Computed values

[DFT-PBEsol] tetragonal potassium azide (No. 140), -3% strain along the [100] axis, no transverse cell relaxation: E_strain = 2.292 meV/atom, tension-positive uniaxial stress = -1.564 GPa
[MACE-MPA-0 (machine-learned potential)] NiSn2 (Fm-3m): mean atomic volume = 21.0 A^3/atom
[PET-OMat-S (machine-learned potential)] Li6S2Se (I4/mmm): lowest zone-centre optic mode frequency (negative when imaginary) = 115.3 1/cm
[DFT-PBEsol] delafossite silver aluminium oxide (No. 166): theoretical bandgap = 1.52 eV; vs experiment: band gap 3.2 eV (3-layer polytype, powder, diffuse reflectance)